Computed values

DFT (PBEsol) gives InGaS2 (space group I222) (on the lattice of InGaSe2) (remark: doubtful: the gap is so narrow that the bands may be inverted) a hole eff. mass (directional harmonic avg.) of 0.574 m_0.
DFT (PBE) predicts that HfZrGe2O8 (space group Pm, #6) has a calculated density of 6.630 g/cm^3, a mean nearest-neighbour (NN) spacing of 1.962 Å, a cell parameter a of 4.660 Å, a lattice constant b of 3.110 Å, a cell parameter along the c axis of 9.383 Å and an angle between the a and c axes of the conventional cell of 90.04 deg.
r2SCAN+D3(BJ) predicts that β-BiI has an atomic volume of 41 Å^3/atom. In experiments on it, the volume is 39.78 Å³/atom (diffraction).
DFT (PBEsol) predicts that Rb2Mg8YLuSb8 (space group C2/m, #12) has a cell parameter a of 15.22 Å, a lattice constant b of 9.316 Å, a cell parameter along the c axis of 11.07 Å, a calculated density of 4.595 g/cm^3, a mean nearest-neighbour (NN) spacing of 2.907 Å and an angle between the a and c axes of the conventional cell of 132.4 deg.
PET-MAD-S 1.6+D3(BJ) (machine-learned potential) predicts that Ga2AlSb3 (space group Imm2) (at 3 GPa) (remark: without LO-TO splitting) has a highest-frequency Γ mode without LO–TO splitting of 342 1/cm.
optB88-vdW predicts that V2Pt3SSe9 (space group P3m1, #156) has a total magnetic moment per atom of 0.2 μB per atom.
DFT (PBEsol) predicts that InGaS3 (space group R32) has an atomic volume of 20 Å^3/atom.
MACE-MPA-0 (machine-learned potential) gives KNaVF6 (space group F-43m, #216) (under biaxial strain of -1% in the (001) plane) an atomic volume of 17 Å^3/atom.
DFT (r2SCAN) predicts that Al2PBi (space group P3m1, #156) (under biaxial strain of +2.4% in the (11-20) plane) has an atomic volume of 27 Å^3/atom.
PET-OMat-S (machine-learned potential) predicts that Mg3Ag2Se4 (space group P-43m, #215) has an E_form of -0.8 eV/atom.
rigid-ion Morse (force field) predicts that Mg2Zn3O5 (space group R3m, #160) (external pressure of 3 GPa) has an atomic volume of 12 Å^3/atom.
r2SCAN+rVV10 gives Zr2PtNiGe2 (space group P-4m2) (remark: doubtful: it includes the strain energy of another functional's geometry) an E_form of -1.0 eV/atom.
HSE06@PBE predicts that CdZnSe2 (space group P-4m2, #115) has a theoretical direct gap Eg,dir of 1.537 eV. Measurements on CdZnSe2 (alloy, F-43m) find a band gap of 2.1 eV (experimental value quoted from Adachi's 2009 compilation).
MACE-MPA-0 (machine-learned potential) gives YSc2In2N5 (space group Immm, #71) an atomic volume of 13 Å^3/atom.
SevenNet-0 (machine-learned potential) gives GaBP2 (space group P3m1, #156) (under biaxial strain of +1% in the (0001) plane) a lowest optical phonon frequency at Γ (imaginary shown as negative) of 136.9 1/cm.
DFT (LDA) predicts that WMoSe4 (space group P-6m2, #187) (under biaxial strain of -0.8% in the (0001) plane) has a theoretical energy band gap of 0.9 eV. In the lab, Mo0.5W0.5Se2 (monolayer, P63/mmc) shows an optical gap of 1.57 eV (monolayer, 300 K, photoluminescence).